Pb6Te2SeS3 (space group C2/m) was studied in GGA-PBEsol, where its theoretical electronic band gap equals 0.30 eV.
NaCl-type cesium chloride(001) surface (3.5 Å film) was studied in rVV10, where its theoretical electronic band gap equals 4.26 eV. When bulk CsCl (Pm-3m) is measured, the band gap is 8.3 eV.